First-principles data

vanadium aluminum carbide MAX phase
functional: OFR2
volume: 12 Å³ per atom

IrSn2 (#225)
functional: HSE06
volume: 21 Å³ per atom
experimental value: volume 21.22 Å³/atom (diffraction)

NdVO4 (neodymium vanadate) (#141)
functional: BLYP
volume: 15 Å³ per atom
experimental value: volume 14.39 Å³/atom (diffraction)

ZrB12 (zirconium dodecaboride) (#225)
functional: vdW-DF2
volume: 8 Å³ per atom
experimental value: volume 7.81 Å³/atom (140 K, diffraction)

ZrSeS (#156)
functional: revPBE
remark: it relaxed far from the starting structure
volume: 36 Å³ per atom